Compound  Space group  System  Functional  Result  measured
ordered Ga₀.₂₅Al₀.₇₅N  C2/m, #12  at 12 GPa  DD-RSH-CAM  calculated smallest direct gap 6.037 eV  Ga0.25Al0.75N (alloy, wurtzite, P63mc): band gap 5.25 eV (film, 300 K, deep-UV photoluminescence)
strontium hafnium tin oxide Sr₂HfSnO₆  C2/m, #12  on the lattice of Sr2TiSnO6  DD-r2SCANH  calculated smallest direct gap 7.966 eV  -
Ba6ZrO8  Fm-3m  -  MVS  calculated smallest direct gap 3.288 eV  -
Cd₂Mg₃S₃Se₂  Imm2, #44  -  r2SCAN+rVV10  calculated smallest direct gap 2.360 eV  -
Be2ZnHgS4  P-42m  -1% biaxial strain in the (001) plane  HSE06  calculated smallest direct gap 2.948 eV; energy relative to the unstrained cell 1.263 meV/atom; mean in-plane stress, positive in tension -1.121 GPa  -
hexagonal MoTe₂  -  +1.5% uniaxial strain along [1-100]  HSE06  calculated smallest direct gap 1.342 eV  MoTe2 (P63/mmc): smallest direct gap 1.06 eV (roughly, as the A exciton's energy, at an unstated temperature, by spectroscopic ellipsometry, on exfoliated multilayer flakes)
cadmium mercury telluride Cd₂HgTe₃  Imm2, #44  -  HSE06  calculated smallest direct gap 0.943 eV  -
aluminum oxide Al₂O₃  Pnma, #62  -  PBEsol  calculated smallest direct gap 3.595 eV  Al2O3 (hR10, R-3c): band gap 8.7 eV (ceramic, >99% purity)
GaBiCl6  P312  -  HSE06+D3  calculated smallest direct gap 4.659 eV  -
anti-ReO3 Cu₃N  -  -  HSE06  calculated smallest direct gap 1.690 eV  Cu3N (Pm-3m): smallest direct gap 1.9 eV (direct Tauc gap, N-rich film sputtered in N2+Ar at 5.0 Pa, surface oxidised, transmission)
YAP (YAlO₃)  -  -2.4% biaxial strain in the (001) plane  HISS  calculated smallest direct gap 7.971 eV  -
Ba2AgP  R3m  -  AK13  calculated smallest direct gap 1.865 eV  -
sodium lithium indium telluride NaLiIn₂Te₄  I4̄, #82  -  r2SCAN+D3(BJ)  calculated smallest direct gap 1.881 eV  -
MgSiO₃ post-perovskite  -  -1% uniaxial strain along [010]  r2SCAN+D4  calculated smallest direct gap 6.199 eV  unstrained MgSiO3 (enstatite, Pbca): band gap 8.8 eV (300 K, normal-incidence specular reflectance)
Pb₃MgS₂Se₂  R3̄m, #166  on the lattice of Pb3CdS2Se2  HISS+SOC  calculated smallest direct gap 0.756 eV  -
intermetallic HfOsIrAl  F4̄3m, #216  -  sX-LDA  calculated smallest direct gap 0.325 eV  -
hexagonal ZnTe  P6₃mc, #186  at 2 GPa  r2SCAN  calculated smallest direct gap 2.025 eV  ZnTe (P63mc): band gap 2.3 eV (nanostructure, micro-photoluminescence of single nanowires at room temperature)
beryllium zinc selenide BeZnSe₂  Pmc2₁, #26  -  r2SCAN+SOC  calculated smallest direct gap 2.897 eV  -
potassium yttrium selenide KYSe₂  P3̄m1, #164  -  M06  calculated smallest direct gap 4.060 eV  -
2H-WTe₂  P6₃/mmc, #194  +2.4% biaxial strain in the (0001) plane, other dimensions held  HSE06  calculated smallest direct gap 1.091 eV  -
hafnium sulfide HfS₂  R3̄m, #166  at 0.5 GPa  r2SCAN  calculated smallest direct gap 2.376 eV  -
ordered AlAs₀.₄Sb₀.₆  I4̄m2, #119  +2% biaxial strain in the (001) plane, other dimensions held  mBJ  calculated smallest direct gap 1.405 eV  -
CsBrF₂  Pnnm, #58  +0.5% biaxial strain in the (010) plane  GW (G0W0 from HSE06)  calculated smallest direct gap 8.205 eV  -
GeSi₂  P3̄m1, #164  +3% biaxial strain in the (0001) plane  GW (G0W0 from LDA)  calculated smallest direct gap 0.800 eV  -
Li3Ti3Ir3SnSi2  Imm2  +2.25% biaxial strain in the (100) plane, other dimensions held  rev-vdW-DF2  calculated smallest direct gap 1.056 eV  -
Bi₃AsSe₆  R3m, #160  -  GW (G0W0 from HSE06)  calculated smallest direct gap 0.427 eV  -
CO2  Pna21  -  HSE06  calculated smallest direct gap 10.45 eV  -
β-TeO₃  -  at 2 GPa  LDA  calculated smallest direct gap 1.548 eV  -
MgZn4S2Se3  R3m  -  HSE06  calculated smallest direct gap 2.625 eV  -
lithium tantalum oxide Li₇TaO₆  R3, #146  -2.25% biaxial strain in the (11-20) plane, other dimensions held  rev-vdW-DF2  calculated smallest direct gap 4.867 eV  -
HfSiO₄  I4₁/amd, #141  +2% biaxial strain in the (110) plane  HSE06  calculated smallest direct gap 7.484 eV; energy relative to the unstrained cell 9.265 meV/atom; mean in-plane stress, positive in tension 6.792 GPa  -
sodium strontium silver chloride NaSr₂AgCl₆  R3, #146  -  DD-r2SCANH  calculated smallest direct gap 7.075 eV  -